Calculated properties

sodium chloride(001) surface, 8.4 Å thin film by r²SCAN → ionisation energy 7.06 eV; vs measured: NaCl (Fm-3m): ionisation energy = 8.54 eV (photoelectric threshold)
RhSn (space group P6₃/mmc, No. 194) by PET-OMAD-S (machine-learned potential) → cell volume per atom 18.7 Å³ per atom; vs measured: RhSn (P213): volume = 16.90 Å³/atom (diffraction)